Simulation summary

crystal & symmetry & system & functional & remark & result & experimental value \\
\hline
chalcopyrite CdGeAs2 & I-42d & (110) surface, 16.8 Å film & DFT (PBEsol) & - & electron affinity (EA) 4.43 eV & - \\
Bi$_{2}$Te$_{2}$Se & P2/m & - & PBE+D3(BJ) & - & V/N 31.8 Å³/atom & - \\
BN & P-6m2 & - & HSE06 hybrid DFT & - & calculated lowest direct band-gap energy E$_{dir}$ 5.809 eV & BN (hexagonal (h-BN), P63/mmc): smallest direct gap = 6.4 eV (film, 300 K, photocurrent spectroscopy) \\
Ca$_{3}$Ag$_{3}$AsP$_{2}$ & P$\bar{6}$ & - & PET-MAD-S 1.6 (machine-learned potential) & - & bulk modulus B 67 GPa & - \\
cubic lithium sulfide & - & neutral lithium vacancy (V$_{Li}$), 48-atom host supercell & r2SCAN meta-GGA & - & average outward movement of the atoms coordinating the defect site 0.120 Å; largest atomic shift in the host crystal 0.166 Å & - \\
Sr$_{2}$FeO$_{4}$ & - & (001)-oriented slab, slab thickness of about 12 Å, indexed in the ordered cell, Sr atoms nearest the surface replaced with Pb & DFT (PBEsol) & - & largest on-site spin moment 2.680 Bohr magnetons & - \\
δ′-NbN & P63/mmc & (10-10) surface, 5.2 Å film & DFT (PBE) & - & near-Fermi-level density of states (DOS, window half-width ≈ 0.2 eV) 0.798 states/eV per atom & - \\
Ba$_{2}$ZrSnO$_{6}$ & Fm$\bar{3}$m & chlorine substituting for oxygen (Cl$_{O}$), 1/24 substitution & RPBE & doubtful: it includes the strain energy of another functional's geometry & substitution energy 4.35 eV & - \\
TaRu$_{2}$Al & P4/mmm & platinum substituting for ruthenium (Pt$_{Ru}$), 1/16 substitution & DFT (PBEsol) & - & substitution energy 0.39 eV & - \\
Ti$_{2}$Pt$_{2}$GeSi & R3m & (11$\bar{2}$0) slab, film thickness 4.2 Å & PET-OMat-S (machine-learned potential) & - & E$_{surf}$ 1.77 J/m² & - \\
PbSnI$_{6}$ & R3 & isolated sheet, N = 2 layers & rev-vdW-DF2 & - & calculated lowest direct band-gap energy E$_{dir}$ 0.756 eV & - \\
CrBr$_{2}$Cl & - & isolated sheet & DFT (PBE) & doubtful: it includes the strain energy of another functional's geometry & ΔE$_{f}$ -1.00 eV atom⁻¹ & - \\
In$_{2}$GaAlS$_{6}$ & Cm & - & GW (G₀W₀@PBE) & - & calculated E$_{g}$ 1.91 eV & - \\
Hf4CN3 & R-3m & P substituting for N (site 1 of 2), 1 in 12 & DFT (PBEsol) & - & substitution energy 3.37 eV & - \\
NiFe & P4/nmm & (100) slab, film thickness 7.5 Å & EAM (force field) & - & E$_{surf}$ 1.98 J/m² & - \\
BVO$_{4}$ & I$\bar{4}$ & fluorine substituting for oxygen (F$_{O}$), 1/16 substitution & LDA+U & - & net spin magnetization integrated over the cell 1 Bohr magnetons; largest on-site spin moment 0.948 Bohr magnetons & - \\
In$_{2}$GaAlN$_{4}$ & Cm & (010) slab, film thickness 5.0 Å & HSE06@PBE & - & calculated E$_{g}$ 1.59 eV & - \\
β-InSe & P63/mmc & sheet, 1 layer & r²SCAN+rVV10 & - & calculated lowest direct band-gap energy E$_{dir}$ 2.119 eV & bulk InSe (P63/mmc): band gap = 1.27 eV (300 K, optical absorption) \\
WVSe2Te2 & P-6m2 & neutral Se interstitial, 24-atom cell, from the pure elements & vdW-DF-C09 & doubtful: it includes the strain energy of another functional's geometry & E$_{form}$ 1.60 eV & - \\
ordered Sn$_{0.25}$Ge$_{0.75}$C & - & isolated sheet & HSE06 hybrid DFT & - & calculated E$_{g}$ 2.85 eV & - \\
Ba$_{2}$LaCu$_{3}$O$_{6}$ & P4/mmm & rubidium substituting for barium (Rb$_{Ba}$), 1/4 substitution & DFT (PBEsol) & doubtful & near-Fermi-level density of states (DOS, window half-width ≈ 0.4 eV) 0.372 states/eV per atom & - \\
HfSnGeSi3N8 & Pm & - & PET-MAD-S 1.6+D3(BJ) (machine-learned potential) & - & Voigt–Reuss–Hill shear modulus 60.33 GPa; Young's modulus E in the Hill approximation 158.1 GPa; highest zone-center phonon frequency of the computed cell 1056 1/cm; energy relative to the composition-weighted average of Sn$_{2}$GeSi$_{3}$N$_{8}$ and Hf$_{2}$GeSi$_{3}$N$_{8}$ in their Pm forms 9.892 meV/atom & - \\
AgLiS & F$\bar{4}$3m & - & PBE+D3(BJ) & - & V/N 17.1 Å³/atom & - \\
ordered Mg$_{0.5}$Zn$_{0.5}$O & P3m1 & neutral magnesium antisite on the zinc site (Mg$_{Zn}$) (site 2 of 2), 32-atom cell, μ$_{i}$ = μ$_{i}$(pure element) & DFT (PBE) & - & E$_{form}$ -2.48 eV & - \\
ordered Sn$_{0.5}$Si$_{0.5}$O$_{2}$ & C222$_{1}$ & fluorine substituting for oxygen (F$_{O}$) (site 1 of 2), 1/16 substitution & HSE06 hybrid DFT & - & calculated energy gap between occupied and unoccupied states 1.855 eV; net spin magnetization integrated over the cell 1 Bohr magnetons; largest on-site spin moment 0.451 Bohr magnetons & - \\
TiAl$_{2}$ & I4$_{1}$/amd & (001) slab, film thickness 18.2 Å & DFT (PBE) & - & work function 4.24 eV & - \\
WSiGe & Cmmm & (010) surface, 11.9 Å film & r2SCAN meta-GGA & - & work function 4.41 eV & - \\
MgCdZnHgTe$_{4}$ & Aem2 & - & DFT (PBE) & - & conduction-band effective mass 0.06 m_e & - \\
BaBiO$_{2}$Cl & Cmcm & (100) slab, film thickness 8.7 Å & r²SCANh & - & calculated E$_{g}$ 2.72 eV & bulk BaBiO2Cl (Cmcm): band gap = 3.71 eV (powder, UV-vis diffuse reflectance) \\
In6GaSb7 & R3m & neutral In-on-Sb antisite (site 2 of 7), 42-atom cell & DFT (PBE) & - & near-Fermi-level density of states (DOS, window half-width ≈ 0.4 eV) 0.162 states/eV per atom & - \\
FeCoNi & P2/m & - & EAM (force field) & - & V/N 11.2 Å³/atom & - \\
Ba$_{3}$CdInSb$_{4}$ & Cm & - & DFT (PBE) & - & ΔE$_{f}$ -0.75 eV atom⁻¹ & - \\